Simulation summary

* TaIrSi (Pnma), (001) surface, 7.3 Å film: DFT-LDA average DOS within approximately ±0.2 eV of the Fermi level 0.633 states/eV per atom
* cubic Mn₃Pt (Pm-3m): HSE06 hybrid DFT average DOS within approximately ±0.2 eV of the Fermi level 0.237 states/eV per atom, electron spin polarization in an energy window around EF -9.10 %, maximum spin magnetic moment on a single atom 3.827 μB; vs measured: ordered moment = 3 μB (for Mn, give or take 0.3, at 77 K, by neutron diffraction, on a powder)
* Ta5Ru, (010) film, about 14 Å thick ({110} on the underlying cubic axes), with Hf for the outermost Ta: r2SCAN meta-GGA average DOS within approximately ±0.2 eV of the Fermi level 1.211 states/eV per atom
* Ta8Co (I4/mmm), (110) surface, 6.8 Å film: N12 average DOS within approximately ±0.2 eV of the Fermi level 1.232 states/eV per atom
* orthorhombic BaCu₂Si (Pmmn): rev-vdW-DF2 average DOS within approximately ±0.2 eV of the Fermi level 0.415 states/eV per atom
* hexagonal ScTiNi (P-62m), (10-10) face, 3.6 Å film: MS-B86bl average DOS within approximately ±0.2 eV of the Fermi level 0.963 states/eV per atom, electron spin polarization in an energy window around EF 10.37 %, maximum spin magnetic moment on a single atom 1.031 μB
* cubic La₆In₂N (Fm-3m), (111) face, 17.5 Å film: r2SCAN+SOC average DOS within approximately ±0.2 eV of the Fermi level 0.964 states/eV per atom
* orthorhombic ZrAuAl₂ (Cmcm): r2SCAN meta-GGA average DOS within approximately ±0.2 eV of the Fermi level 0.560 states/eV per atom
* ScPtPdZn (I-4m2): DFT (PBEsol) average DOS within approximately ±0.2 eV of the Fermi level 0.338 states/eV per atom, ⟨vF⟩ 6.270 10⁵ m/s
* trigonal CaIr₂O₆ (P-31m): DFT (PBEsol) average DOS within approximately ±0.2 eV of the Fermi level 0.737 states/eV per atom, electron spin polarization in an energy window around EF 58.25 %, maximum spin magnetic moment on a single atom 0.459 μB
* tetragonal Ca₄Zn₃In (I4/mmm), (100) face, 13.0 Å film: N12 average DOS within approximately ±0.2 eV of the Fermi level 0.734 states/eV per atom
* orthorhombic HfZr₂N (Immm): v2-sregTM average DOS within approximately ±0.2 eV of the Fermi level 0.532 states/eV per atom, ⟨vF⟩ 3.768 10⁵ m/s